- Cd3GeO4 (Cm): r2SCAN+rVV10 density 7.215 g/cm³, mean distance to the nearest neighbour 2.083 Å, lattice constant a 4.613 Å, lattice constant b 4.466 Å, lattice constant c 10.76 Å, β of the conventional cell 100.4 °
- ZnCd3Se4 (I-42m), -1.6% uniaxial strain along [110]: LDA volume 23 Å³/atom
- WCoGe (P-62m): GGA-PBEsol calculated band gap 0.0 eV
- strontium titanate (P4/mbm), cell parameters taken from SrHfO3: LDA mean electron effective mass 0.59 m_e; vs expt.: SrTiO3 (Pm-3m): electron mass 1.8 mₑ (roughly, a density-of-states mass, at light doping, below 9 K, from the electronic specific heat, on Nb-doped single crystals)
- PbMgS2 (R-3m): PBEsol+D3(BJ) volume 21 Å³/atom
- MnCoNi2 (C2/m): MEAM (force field) lowest optical phonon at the zone centre (negative if imaginary) 158.8 cm⁻¹
- MgYAuPb (F-43m), +2% biaxial strain in the (001) plane, other dimensions held: MS2 calculated band gap 0.0 eV
- TaPt3 (Pm-3m): MACE-MPA-0 (machine-learned potential) formation energy -0.5 eV/atom
- TiSnSe4, two-dimensional (2D) nanosheet: vdW-DF2 (remark: doubtful) density of states within about 0.2 eV of the Fermi level 0.221 states/eV per atom
- Ba2SnTiO6 (P4/mmm), +4.5% (001) biaxial strain, out-of-plane dimension fixed: GGA-PBE lowest optical phonon at the zone centre (negative if imaginary) -355.5 cm⁻¹
- Nowotny–Juza LiMgAs, +1.5% strain along [001], no Poisson relaxation: GGA-PBE energy relative to the unstrained cell 1.206 meV/atom, uniaxial stress, positive in tension 1.369 GPa
- In2GaAlSb4 (Cm): revTPSS (remark: doubtful: it includes the strain energy of another functional's geometry) formation energy 0.0 eV/atom
- AsPN2Cl4 (Cm), +4.5% axial strain in the [010] direction: PBE+D3 calculated band gap 2.9 eV
- ordered Hf0.875Zr0.125N (P-6m2), under biaxial strain of +2% in the (10-10) plane: GGA-PBEsol volume 12 Å³/atom
- WMoO6 (Imma), -0.5% biaxial strain in the (100) plane: PET-OMAD-S (machine-learned potential) energy relative to the unstrained cell 0.838 meV/atom, mean in-plane stress, positive in tension -1.993 GPa
- BaTiN2 (P-6m2): GGA-PBE (remark: doubtful) net magnetic moment 0.2 μB/atom
- ordered GeZr0.5Ti0.5O3 (Pmm2): mBJ calculated band gap 2.6 eV
- ordered Ti0.5Zr0.5SSe (P-3m1): MS2 (remark: doubtful) density of states within about 0.2 eV of the Fermi level 0.171 states/eV per atom
- Hf3Si3N8 (Pm): WC (remark: doubtful) hole mass (harmonic mean over directions) 1.462 m_e
- ordered GaTe0.375Se0.375S0.25 (Pm): r2SCAN+D3(BJ) hole mass (harmonic mean over directions) 0.333 m_e
- SnMoS2Se2 (P3m1): WC density of states within about 0.2 eV of the Fermi level 0.260 states/eV per atom
- GaBAsSb (R3m): GGA-PBE mean Fermi velocity 8.981 10⁵ m/s, elastic constant C11 139.8 GPa, elastic constant C12 58.29 GPa, elastic constant C13 17.86 GPa, elastic constant C33 65.63 GPa, elastic constant C44 -4.19 GPa
- Ga2Al3Sb5 (I-4m2): GGA-PBEsol calculated smallest direct gap 0.420 eV
- fcc titanium: LDA volume 16 Å³/atom; vs expt.: Ti (P63/mmc): volume 17.66 Å³/atom (diffraction)